When Fe2RhNi (P4/mmm) is calculated with PBE, the lattice parameter a is 3.020 Å, the cell length c is 11.01 Å, the density is 9.040 g/cm^3, the average nearest-neighbor distance is 2.523 Å, the min. Fe–1NN distance is 2.470 Å and the maximum distance from Fe to its first-shell neighbors is 2.609 Å.
When Al3NPAs (P3m1) (under biaxial strain of -0.8% in the (0001) plane) is calculated with PBEsol, the lattice parameter a is 3.628 Å, the cell length c is 9.154 Å, the density is 3.196 g/cm^3, the average nearest-neighbor distance is 2.143 Å, the min. P–1NN distance is 2.288 Å and the maximum distance from P to its first-shell neighbors is 2.352 Å.
When ZnAl2SiO6 (P-3m1) is calculated with PBE+D3(BJ), the lattice parameter a is 2.912 Å, the cell length c is 14.02 Å, the density is 3.926 g/cm^3, the average nearest-neighbor distance is 1.812 Å, the min. Si–1NN distance is 1.884 Å and the maximum distance from Si to its first-shell neighbors is 1.884 Å.
When HgS (mercuric sulfide) (P6_3mc) (under 12 GPa) is calculated with PBEsol, the lattice parameter a is 3.967 Å, the cell length c is 13.05 Å, the density is 8.689 g/cm^3, the average nearest-neighbor distance is 2.432 Å and the average of the 4 shortest interatomic distances from the Hg site is 2.435 Å. Measurements on HgS (cinnabar, P3121) at ambient pressure find a density of 8.09 g/cm³.
We ran PBE on chalcopyrite copper gallium selenide (I-42d) (under 2 GPa) and found that its lattice parameter a is 5.614 Å, its cell length c is 11.14 Å, its density is 5.508 g/cm^3, its average nearest-neighbor distance is 2.414 Å, its min. Ga–1NN distance is 2.447 Å and its maximum distance from Ga to its first-shell neighbors is 2.447 Å. As measured, CuGaSe2 (I-42d) at ambient pressure has a = 5.618 Å. As measured, CuGaSe2 (chalcopyrite, I-42d) at ambient pressure has a density of 5.57 g/cm³ (298 K).
When Mn2P (dimanganese phosphide) (P-62m) (spin-restricted) is calculated with PBE, the lattice parameter a is 5.658 Å, the cell length c is 3.573 Å, the density is 7.083 g/cm^3 and the average nearest-neighbor distance is 2.227 Å. In experiments on Mn2P (Fe2P type, P-62m), a = 6.074, c = 3.454 Å and the density is 6.32 g/cm³.
When Ba2MnHgS4 (P4/mmm) (spins ferromagnetic) is calculated with PBE, the lattice parameter a is 4.725 Å, the cell length c is 10.79 Å, the density is 4.539 g/cm^3 and the average nearest-neighbor distance is 2.581 Å.
We ran r2SCAN on rock-salt lithium chloride (Fm-3m) (under 4.5 GPa) and found that its lattice parameter a is 4.924 Å, its density is 2.358 g/cm^3, its average nearest-neighbor distance is 2.462 Å, its min. Li–1NN distance is 2.462 Å, its maximum distance from Li to its first-shell neighbors is 2.462 Å and its volumetric strain is -9.526 %. In the lab, LiCl (cubic, Fm-3m) at ambient pressure shows a density of 2.07 g/cm³ (298 K). In the lab, LiCl (rock salt, Fm-3m) at ambient pressure shows a = 5.15 Å.
We ran PBE on Sc2Ni2Sn (P4/mbm) (uniaxial [001] strain of +1.5%) and found that its lattice parameter a is 7.079 Å, its cell length c is 3.454 Å, its density is 6.255 g/cm^3, its average nearest-neighbor distance is 2.627 Å, its min. Sc–1NN distance is 2.691 Å and its maximum distance from Sc to its first-shell neighbors is 2.724 Å. In experiments on unstrained Sc2Ni2Sn (P4/mbm), a = 7.093, c = 3.38 Å (diffraction).
When a 2D sheet of Hf3S2Se2Te2 is calculated with PBEsol, the lattice parameter a is 3.701 Å, the b lattice parameter is 19.31 Å, the average nearest-neighbor distance is 2.611 Å, the z_max − z_min of the atomic positions is 3.861 Å, the min. Te–1NN distance is 2.865 Å and the maximum distance from Te to its first-shell neighbors is 2.886 Å.
We ran PBEsol on CdHg2Se3 (P3m1) and found that its lattice parameter a is 4.333 Å, its cell length c is 10.59 Å, its density is 7.237 g/cm^3 and its average nearest-neighbor distance is 2.649 Å.
When GeSn5 (P3m1) (-1.5% uniaxial strain along [0001]) is calculated with PBEsol, the lattice parameter a is 4.539 Å, the cell length c is 10.94 Å, the density is 5.667 g/cm^3, the average nearest-neighbor distance is 2.730 Å, the min. Ge–1NN distance is 2.637 Å and the maximum distance from Ge to its first-shell neighbors is 2.729 Å.
When MnFe2CoNi8 (Pmm2) (uniaxial [010] strain of -1.2%) is calculated with PBE, the lattice parameter a is 3.554 Å, the b lattice parameter is 3.529 Å, the cell length c is 10.68 Å, the density is 8.615 g/cm^3, the average nearest-neighbor distance is 2.487 Å and the min. Co–1NN distance is 2.465 Å.
When YZrS2 (R-3m) (under 6 GPa) is calculated with PBE, the lattice parameter a is 3.744 Å, the cell length c is 18.25 Å, the density is 5.493 g/cm^3, the average nearest-neighbor distance is 2.625 Å, the min. Y–1NN distance is 2.681 Å and the maximum distance from Y to its first-shell neighbors is 2.681 Å.
We ran PBEsol on Cs3Bi2 (C2/c) (-1% uniaxial strain along [100]) and found that its lattice parameter a is 9.812 Å, its b lattice parameter is 10.40 Å, its cell length c is 10.01 Å, its density is 5.489 g/cm^3, its average nearest-neighbor distance is 3.497 Å and its min. Bi–1NN distance is 2.939 Å. Measurements on Cs3Bi2 (C2/c) find a = 10.078, b = 10.321, c = 10.145 Å (on the paper's own axes).
We ran PBE on FeSb3 (Im-3) (-2.4% uniaxial strain along [111]) and found that its lattice parameter a is 9.157 Å, its density is 7.290 g/cm^3, its average nearest-neighbor distance is 2.540 Å, its min. Sb–1NN distance is 2.536 Å, its maximum distance from Sb to its first-shell neighbors is 2.557 Å and its mean transverse strain ε_trans is 0.768 %. In the lab, unstrained FeSb3 (skutterudite, Im-3) shows a = 9.212 Å.